compound; space group; case; measured; functional; remark; result
ScCdNi4; F-43m; +2% uniaxial strain along [001]; -; r²SCAN; -; volume 13.3 Å3/atom
RhLi2Ga; P4/mmm; -; -; r²SCAN; -; "bulk resistivity × MFP, basal plane 10.35 10⁻¹⁶ Ω m²; c-axis resistivity–mean free path product 13.61 10⁻¹⁶ Ω m²"
ordered Mg0.4Cd0.2Hg0.2Zn0.2S; Cm; -; -; HLE17; -; calculated electronic band gap 2.41 eV
β-yttrium disilicate; -; -; thermal conductivity 6.3 W/(m K) (polycrystal, 295 K, steady-state thermoreflectance); r²SCAN; -; "min. optical phonon freq. at Γ (imag. as negative) 110.9 cm^-1; mean phonon thermal conductivity κ_ph at a temperature of 300 K 9.099 W m⁻¹ K⁻¹; average lattice thermal conductivity of the isotopically pure crystal at room temperature 9.112 W m⁻¹ K⁻¹"
Co4Ni2Al5In; I4/mmm; -; -; HISS; -; "electronic density of states near the Fermi level (within about 0.4 eV) 0.211 states/eV per atom; mixing energy relative to Co2NiAl3 and Co2NiIn3 in the P4/mmm structure 123.8 meV atom⁻¹"
ScAgCd2; Fm-3m; +1.6% biaxial strain in the (111) plane, other dimensions held; -; SevenNet-l3i5 (machine-learned potential); -; min. optical phonon freq. at Γ (imag. as negative) 74.54 cm^-1
ScSbO3; R3m; -; -; PBE0; -; calculated electronic band gap 5.37 eV
KCdIrH6; F-43m; -; -; PBEsol; -; heat of formation -0.17 eV/atom
ordered Pb2CdSe1.5Te1.5; Cm; -; -; AM05; doubtful: it includes the strain energy of another functional's geometry; heat of formation -0.40 eV/atom
Ti2Sn; P6_3/mmc; -; -; optB86b-vdW+SOC; doubtful; electronic density of states near the Fermi level (within about 0.2 eV) 0.591 states/eV per atom
TlFeB2O6; R-3; -; -; PET-OMat-S (machine-learned potential); not the ground state; min. optical phonon freq. at Γ (imag. as negative) 135.2 cm^-1
PbSiTeO6; P312; -; -; SevenNet-0 (machine-learned potential); -; "C44 35.31 GPa; VRH Poisson's ratio 0.306; longitudinal sound velocity v_l (polycrystalline) 5.182 km/s; transverse acoustic velocity v_T in polycrystalline form 2.740 km/s; Debye temperature from elastic constants 382.9 K"
chalcopyrite CuBSe2; I-42d; +1.5% uniaxial strain along [110]; -; r²SCAN; -; volume 17.0 Å3/atom
KNa2P; Fm-3m; -; -; HSE12; without LO-TO splitting; ω_max(Γ) 171 cm^-1
VW2MoSi8; Pmmm; -; -; r²SCAN; -; "λ 0.209; mean free path of electrons at room temperature 10.41 nm"
Cs2K2Mg4Bi3Sb; I4mm; -; -; PET-OMat-S (machine-learned potential); without LO-TO splitting; ω_max(Γ) 242 cm^-1